Calculated properties

rhombohedral Nb₆Re₇ in R3̄m by PET-OMat-S (machine-learned potential) → minimum optical phonon frequency ω_min at the Γ point (imaginary modes negative) 70.07 1/cm
orthorhombic Ga₂In₄AsSb₅ in Pmm2 by MS-B86bl → volume 32.3 A^3/atom
monoclinic Cs₂Cu₂ZrTe₄ in P2, 50% unlike-species pairs, C222 ordering by r2SCAN → volume 34.6 A^3/atom
monoclinic C₂H₄Bi₄ in Cc by rVV10 → average Bi-site bond length (first coordination sphere) 2.577 Å
monoclinic C₂H₈IN in C2/m, P = 3 GPa by r2SCAN+D3(BJ) (remark: doubtful) → hole effective mass mh* harmonically averaged over directions 2.648 mₑ
trigonal Ti₅Mo in P3̄m1, with the lattice vectors of V₅Mo by MS0 → computed electronic band gap 0.00 eV
monoclinic Cu₂MoO₄ in C2/c by r2SCAN → computed electronic band gap 0.99 eV
monoclinic C₁₆H₆N₄O₄ in P2₁, P = 6 GPa by LDA → computed direct band gap 1.288 eV
C10H14FeN4O12 in P-1, at 4 GPa by r2SCAN+rVV10 → volume 7.7 A^3/atom; vs expt.: C10H14FeN4O12 (P-1) at ambient pressure: volume = 9.23 Å³/atom (292 K, diffraction)
orthorhombic ordered Ta₀.₇₅Nb₀.₂₅C in Fmm2 by PET-OMat-S (machine-learned potential) → minimum optical phonon frequency ω_min at the Γ point (imaginary modes negative) 86.78 1/cm
hcp Ru, uniaxial [112̄0] strain of -0.75% by OFR2 → volume 13.3 A^3/atom; vs expt.: unstrained Ru (P63/mmc): volume = 13.57 Å³/atom (diffraction)
Ti2SiGe in Pmmm by revTPSS → density of states N(E) averaged over approximately EF ± 0.2 eV 0.585 states/eV per atom, ⟨vF⟩ 3.679 10⁵ m/s